Computed values

We ran GGA-PBE on the S (001) surface in No. 221 (15.2 Å thick film) and found that its theoretical energy gap is 0.00 eV. Measurements on bulk S (Fddd) find a band gap of 2.6 eV (300 K).
We ran HSE06 hybrid DFT on hexagonal GeO₂ and found that its theoretical energy gap is 4.91 eV. Measurements on it find a band gap of 6.6 eV (hexagonal, quartz type).
We ran GGA-PBE on Fe2Co2Ni in Imm2 and found that its theoretical energy gap is 0.00 eV.
We ran HSE06 hybrid DFT on SrCeO₃ in No. 156 and found that its theoretical energy gap is 3.48 eV.
When orthorhombic RuTe₂ is calculated with HSE06@PBE, the theoretical energy gap is 1.00 eV. When RuTe2 (phase not stated) is measured, the band gap is 0.25 eV (thermal gap).
When a sheet of HfSeTe in P3m1 (1 layer) is calculated with LDA (VWN), the theoretical energy gap is 0.00 eV.
We ran HSE06@PBE on ZnSnBr6 in R3 and found that its theoretical energy gap is 2.89 eV.
When zinc-blende ZnS in F-43m is calculated with GW (G0W0@PBE), the theoretical energy gap is 2.99 eV. Measurements on it find a band gap of 3.6 eV (sphalerite, at Γ).
We ran r2SCAN meta-GGA on the In₂AlAs₂Sb (010) surface in No. 44 (6.4 Å thick film) and found that its theoretical energy gap is 0.23 eV.
When the (11-20) surface of Cs2O in R-3m (8.5 Å film) is calculated with HSE06@PBE, the theoretical energy gap is 1.88 eV. When Cs2O (R-3m) is measured, the band gap is 2.0 eV (n-type).
When a 2D slab of ε-InSe in No. 187 (3-layer-thick film) is calculated with DFT-LDA, the theoretical energy gap is 0.62 eV. Experiment gives InSe (P-6m2) an optical gap of 1.9 eV (film, 2 layers, 300 K, photoluminescence).
When the (100) surface of CaAg in Cmcm (4.1 Å film) is calculated with r²SCAN+rVV10, the theoretical energy gap is 0.00 eV.
When the Al₂NP (11-20) surface in No. 156 (8.7 Å thick film) is calculated with GGA-PBE, the theoretical energy gap is 1.11 eV.
We ran PBE+D3(BJ) on a 2D slab of NiBr₂ in No. 166 (3-layer-thick film) and found that its theoretical energy gap is 0.65 eV. In the lab, NiBr2 (R-3m) shows a band gap of 3.4 eV (film, 1 layer, 6 K, constant-current STS).
When the WVN₂ (10-10) surface in No. 164 (9.7 Å thick film) is calculated with GGA-PBE, the theoretical energy gap is 0.00 eV.
When the (11-20) surface of NiSnSb2 in R3m (8.3 Å film) is calculated with r2SCAN meta-GGA, the theoretical energy gap is 0.00 eV.